DFT results

Crystal  Space group  System  Theory  Remark  Result  expt.
YPd2Al3  P6/mmm  +1.5% biaxial strain in the (10-10) plane  HISS  without LO-TO splitting  highest optical phonon frequency at Γ 434 cm⁻¹  -
In₃N₄Y  P4̄3m  -  PET-MAD-S 1.6 (machine-learned potential)  -  mean atomic volume 16.3 A^3/atom  -
Ge₃N₈Si₃  R3̄m  -  HSE06+BSE  -  refractive index at 589 nm including excitonic effects 2.365  -
B5N2P2As  I-4m2  -3% uniaxial strain along [001]  GFN1-xTB (tight binding)  -  mean atomic volume 9.6 A^3/atom  -
hexagonal Fe₃Sn  -  biaxially strained by +2.4% in the (0001) plane  PBEsol  -  DOS near EF (about ±0.2 eV) 0.631 states/eV per atom; near-EF spin polarization 4.50 %; maximum local spin moment 2.310 μ_B; strain-induced change in total energy 9.459 meV per atom; half-trace of the in-plane stress tensor (compression negative) 4.434 GPa  unstrained Fe3Sn (P63/mmc): ordered moment = 2.27 μB (single crystal, for Fe, 2 K, SQUID saturation magnetisation per Fe)
SiCl4  I-42m  on the lattice of SiBr4  HSE06+D3  without LO-TO splitting  highest optical phonon frequency at Γ 600 cm⁻¹  -
Br₄Cl₂Rb₂Ti  I4/mmm  -  LDA  doubtful: it includes the strain energy of another functional's geometry  formation energy from the elements -1.86 eV per atom  -
BePbGe2P4  I-4  -  HISS  -  mean atomic volume 21.1 A^3/atom  -
AgAlSc  P6̄m2  -  PBEsol  -  elastic stiffness c13 55.28 GPa; elastic stiffness c33 118.8 GPa; elastic stiffness c44 48.63 GPa; direction-averaged Drude plasma frequency 5.036 eV; basal-plane Drude plasma energy ħω_p 4.151 eV; Drude plasma frequency for light polarized along c 6.452 eV  -
SrCuO2  Cmcm  -  r2SCAN  -  maximum first-shell O–neighbour separation r_max 1.968 Å  -
AgPt₇  Fm3̄m  -  r2SCAN  -  formation energy from the elements -0.02 eV per atom  -
Cl₂V  C2/m  -  PBEsol+DMFT  -  largest lasting magnetic moment of any d shell in the paramagnetic regime 2.964 μ_B; largest instantaneous d-shell magnetic moment 3.044 μ_B  -
Al₃AsIn₂P₄  Imm2  -  MVS  -  calculated energy gap 2.03 eV  -
Al₂CoNi  P4/mmm  -  r2SCAN  -  ρ 6.111 g cm⁻³; mean nearest-neighbor separation 2.474 Å; unit-cell parameter a 4.012 Å; c 2.897 Å; average distance from the Al site to its 8 nearest neighbors 2.474 Å  -
Br₂CdCl₂K₂  I4/mmm  -  WC  -  lowest q = 0 optical phonon frequency ν_opt (minus sign if imaginary) 27.05 cm⁻¹  -
Si3CGe2  I-4m2  -3.6% uniaxial strain along [110]  optPBE-vdW  -  DOS near EF (about ±0.2 eV) 0.069 states/eV per atom; strain-induced change in total energy 9.463 meV per atom; σ_uniaxial (tensile > 0) -4.554 GPa  -
Cd₂Hg₃Te₆Zn  P3m1  -  r2SCAN  -  lowest q = 0 optical phonon frequency ν_opt (minus sign if imaginary) 15.49 cm⁻¹; mean κ_lat (T = 300 K) 1.141 W/mK; κl,avg (300 K, no isotope scattering) 1.146 W/mK  -
Bi3AsS2Se4  Cm  -  rVV10  -  polycrystalline shear modulus in the Voigt-Reuss-Hill approximation 20.76 GPa; isotropic Young's modulus in the Voigt–Reuss–Hill (VRH) scheme 52.22 GPa; Poisson's ratio from the Hill-averaged bulk and shear moduli 0.258  -
Au₄V  I4/mmm  biaxially strained by -3% in the (001) plane  MACE-MPA-0 (machine-learned potential)  -  lowest q = 0 optical phonon frequency ν_opt (minus sign if imaginary) 34.22 cm⁻¹  -
Al₄Ru₂Sc₃Ti₃  I4/mmm  shear strain of +4.5% between the [100] and [001] directions  r2SCAN  -  DOS near EF (about ±0.4 eV) 0.717 states/eV per atom; strain-induced change in total energy 8.797 meV per atom; shearing stress 3.807 GPa  -
B₂OPbS₅Zr  P1  -  PBEsol  -  average electronic part of the relative permittivity 8.358; orientationally averaged refractive index in the long-wavelength limit 2.891  -
LaS₄Tl₂Y  P2/m  biaxially strained by +2.4% in the (001) plane  MACE-MPA-0 (machine-learned potential)  -  mean atomic volume 29.1 A^3/atom  -
AlIn₂LaZn  I4mm  -  PBEsol  -  bulk modulus K 68 GPa  -
W2Nb  Cmmm  on the lattice of W2Mo  MS2  -  DOS near EF (about ±0.2 eV) 0.422 states/eV per atom  -
Ca₂MgSe₃  P3̄m1  -  LDA  -  harmonic average of the effective mass of holes over crystal directions 0.384 m_0  -
Na3Ag2AuC6  C2/m  -  PBEsol  -  mean atomic volume 18.1 A^3/atom  -
As₂Cd  I4₁22  biaxially strained by -4.5% in the (110) plane  LDA  without LO-TO splitting  highest optical phonon frequency at Γ 270 cm⁻¹  -
AgTiZr  I4mm  uniaxially strained by +1% along [100]  PET-OMat-S (machine-learned potential)  without LO-TO splitting  highest optical phonon frequency at Γ 248 cm⁻¹  -
Mo₃Se₁₂W  P1̄  -  PET-MAD-S 1.6 (machine-learned potential)  -  lowest q = 0 optical phonon frequency ν_opt (minus sign if imaginary) 26.69 cm⁻¹  -
Ge₃Sb₂SeTe₅  R3m  -  optB88-vdW  -  DOS near EF (about ±0.4 eV) 0.292 states/eV per atom  -
Ge₅Si  P3m1  +1.6% [0001] uniaxial strain, lateral dimensions fixed  HSE06  -  calculated direct band gap 1.060 eV  -
Al₃As₄Ga₂InSb₂  Cm  uniaxially strained by -3% along [100]  PBEsol  -  strain-induced change in total energy 6.271 meV per atom; σ_uniaxial (tensile > 0) -2.570 GPa  -